With linear response in r2SCAN, we obtain for Nb<sub>2</sub>CH [No. 166] (spin-orbit: if heavy) a λ<sub>ep</sub> of 0.51.

Calculations on dolomite-type B<sub>2</sub>MgO<sub>6</sub>Sn (temperature: 300, grain: 20, mass of: Mg, mass: 118.7) with Boltzmann equation in the hybrid HSE06, with Mg's mass set to 118.7 yield a mean LTC at 300 K and 20 nm grain size from BTE calculations with the HSE06 hybrid functional after changing one element's atomic mass of 4.11 W/m-K.

Calculations on NaSrHgBi [P42/mmc] with HSE (remark: without spin-orbit coupling) yield a computed band gap E<sub>g</sub> of 0.43 eV.

Calculations on F<sub>3</sub>MgO<sub>3</sub>SnV [No. 29] with r²SCAN yield a ΔH<sub>f</sub> of -2.86 eV per atom.

With r²SCAN, we obtain for GaLiO<sub>6</sub>Ti<sub>2</sub> [No. 162] a high-frequency relative permittivity of 5.44, a minimum optical phonon frequency at q = 0 of -119 cm^-1 and a top of the phonon spectrum at Γ with the LO–TO correction applied of 781 cm^-1.

With r²SCAN, we obtain for corundum-type lutetium(III) sulfide (temperature: 300) a c-axis κ<sub>lat</sub> at 300 K from first-principles Boltzmann transport (r²SCAN) of 7.72 W/m-K.

With r2SCAN+rVV10, we obtain for F<sub>9</sub>MgSbSi [No. 161] an atomic volume of 12.6 Å3/atom.

With r²SCAN, we obtain for N<sub>4</sub>TiZr<sub>3</sub> [No. 166] a computed band gap E<sub>g</sub> of 0.00 eV.

With r²SCAN, we obtain for AuInTe<sub>4</sub>Zn<sub>2</sub>(102) [No. 121] an ionization energy of 5.24 eV.

Calculations on AlAsBeTe [No. 31] with DD-r2SCANH with spin-orbit coupling yield a lowest direct band-to-band transition energy minus band gap in DD-r2SCANH of 0.01 eV.

Calculations on Co3PtBe4 [P4/mmm] with r²SCAN yield a magnetic moment of 0.00 μB/atom.

When InS (Pnnm) is measured, the smallest direct gap is 2.58 eV (orthorhombic, single crystal, 10 K, optical absorption) and the band gap is 2.07 eV (orthorhombic, 4.2 K). With HSE, we obtain for indium(II) sulfide [No. 58] a computed min. direct gap of 2.55 eV and a computed fundamental gap including spin–orbit effects of 2.20 eV.